DFT results

When CsAgTe (P6̄m2) is calculated with DFT-r2SCAN, the average volume per atom is 37.8 Å³ per atom.

We ran DFT-r2SCAN on TaNbAl6 (P4/mmm) and found that its lowest Γ-point phonon frequency excluding acoustic modes (imaginary reported as negative) is -184.1 1/cm.

We ran PBEsol+SOC on YFe₂GeSi (I4mm) and found that its N(E) within ~0.2 eV of E_F is 0.974 states/eV per atom, its max. atomic spin moment m_s is 0.169 Bohr magnetons and its maximum on-site orbital magnetic moment (absolute value) is 0.005 Bohr magnetons.

When Pt₂AgCu₅ (P4/mmm) is calculated with MS1, the average volume per atom is 12.9 Å³ per atom.

We ran DFT-PBEsol on GaB₂N₂P (I4̄m2) and found that its ΔH_f is -0.40 eV/atom.

When silica (C2) is calculated with DFT-PBEsol (remark: without LO-TO splitting), the maximum zone-center phonon frequency (no LO-TO splitting) is 1193 1/cm. Experimentally, SiO2 (rutile (stishovite), P42/mnm) has a highest zone-centre phonon of 967 cm⁻¹ (Raman scattering).

We ran PET-MAD-S 1.6 (machine-learned potential) on Al₅C₃N (P6₃mc) ((101̄0) plane strained biaxially by -3%) and found that its average volume per atom is 10.8 Å³ per atom. Experiment gives unstrained Al5C3N (P63mc) a volume of 11.22 Å³/atom (diffraction).

When ReSSe (C2/m) is calculated with DFT (LDA), the calculated band-gap energy is 0.00 eV. As measured, ReSSe (alloy, P-1) has an optical gap of 1.39 eV (exciton peak in optical absorption).

When Pb₂Sn₄TeSe₅ (C2) is calculated with PBE0+SOC (remark: doubtful: the cells may differ in a second way, such as a distortion that only some of them made, so their differences needn't come from the stated change), the calculated band-gap energy is 0.81 eV.

When MgIrZn (I4mm) is calculated with SCAN+rVV10, the average volume per atom is 14.2 Å³ per atom.

We ran DFT-r2SCAN on TiTaAlC (P3̄m1) and found that its phonon-limited basal-plane resistivity at 300 K is 12.90 μΩ cm, its phonon-induced electrical resistivity in the c direction at 300 K is 79.01 μΩ cm, its electron-phonon interaction constant lambda is 0.190 and its 300 K electron mean free path is 13.30 nm.

When 1T-titanium ditelluride (at the lattice parameters of TaTe₂) is calculated with LDA (VWN), the N(E) within ~0.2 eV of E_F is 0.531 states/eV per atom and the mean magnitude of the group velocity on the Fermi surface is 4.001 10⁵ m/s.

When CaAuMnSi₂ (I4̄m2) is calculated with DFT-HSE06, the v_t (polycrystal) is 2.856 km s⁻¹ and the Θ_D (elastic) is 356.0 K.

When MnNi₇ (Fm3̄m) is calculated with MEAM (force field), the average volume per atom is 11.1 Å³ per atom.

We ran TM on C15 LaNi₂ and found that its average volume per atom is 15.9 Å³ per atom. Experiment gives it a volume of 16.80 Å³/atom (diffraction).

We ran DFT-r2SCAN on Ca4PCl5 (C2/m) and found that its electron effective mass m* is 0.57 m₀.

When BaCaSbF (P4/nmm) is calculated with DFT-r2SCAN, the calculated min. direct gap is 1.655 eV.

When Ag₂AsOF₅ (Imm2) is calculated with TM, the average volume per atom is 16.7 Å³ per atom.

When RbKCdO2 (I4mm) is calculated with DFT-r2SCAN, the lowest Γ-point phonon frequency excluding acoustic modes (imaginary reported as negative) is 62.83 1/cm, the mean phonon thermal conductivity κ_ph at a temperature of 300 K is 1.728 W/(m K), the 300 K lattice thermal conductivity (LTC) transverse to the c axis is 1.562 W/(m K), the lattice thermal conductivity parallel to c (300 K) is 2.061 W/(m K) and the directionally averaged lattice thermal conductivity at 300 K without isotope scattering is 1.736 W/(m K).

We ran DFT-PBEsol on Ca2PbSe3 (P-3m1) and found that its Θ_D (elastic) is 266.2 K.

When MnCu₂Ga (Fm3̄m) is calculated with PET-OMat-S (machine-learned potential), the average volume per atom is 13.1 Å³ per atom.

When CrMo₂Co₆Zn₃ (Cmmm) is calculated with SevenNet-l3i5 (machine-learned potential), the arithmetic mean of the Voigt and Reuss shear moduli is 56.65 GPa, the E_VRH is 154.8 GPa, the Poisson's ratio ν_H in the Hill approximation is 0.367, the aggregate compressional wave velocity V_P is 5.471 km s⁻¹, the v_t (polycrystal) is 2.511 km s⁻¹ and the Θ_D (elastic) is 365.7 K.

When YPd₂Ge₂ (I4/mmm) (ε_[100] = +1%, uniaxial) is calculated with PET-OMat-S (machine-learned potential), the strain-induced change in total energy is 0.490 meV/atom and the uniaxial stress σ (positive in tension) is 0.881 GPa.

When Cu₂ZnI₄ (I4̄2m) (ε_[100] = +2%, uniaxial) is calculated with GW (G₀W₀@r2SCAN), the calculated band-gap energy is 2.87 eV. Experiment gives Cu2ZnI4 (I-42m) a band gap of 3.1 eV (film, optical absorption).

When PNO (Cc) is calculated with DFT-r2SCAN, the unit cell dimension a is 6.548 angstrom, the b lattice parameter is 6.566 angstrom, the c-axis lattice parameter is 4.611 angstrom, the crystallographic density D_x is 2.699 g/cm3, the ⟨d_NN⟩ is 1.567 angstrom and the interaxial angle β in the conventional cell is 130.8 deg.

We ran N12 on Ca₂LaSe₃ (C2/m) and found that its calculated band-gap energy is 0.00 eV.

When NiPdZn₁₀ (C2/m) is calculated with DFT (LDA), the average volume per atom is 12.5 Å³ per atom.

When B11 TiAu is calculated with BLYP, the N(E) within ~0.2 eV of E_F is 0.570 states/eV per atom and the mean magnitude of the group velocity on the Fermi surface is 4.116 10⁵ m/s.

When Sr2EuAl (P4mm) is calculated with HISS, the average volume per atom is 42.3 Å³ per atom.

When NaGeCl₃ (R3c) ((0001) plane strained biaxially by +1.5%) is calculated with DFT-PBEsol, the static dielectric constant is 7.2.

When MgAl₂Se₄ (I4̄2m) ((001) plane strained biaxially by +3%) is calculated with DFT-PBEsol, the lowest Γ-point phonon frequency excluding acoustic modes (imaginary reported as negative) is 89.19 1/cm, the mean electronic dielectric constant ε_∞ is 5.778, the orientationally averaged refractive index in the long-wavelength limit is 2.404 and the birefringence Δn (n_e − n_o) is -0.090.

When TaZrSi₄ (Cm) is calculated with WC, the N(E) within ~0.2 eV of E_F is 0.471 states/eV per atom.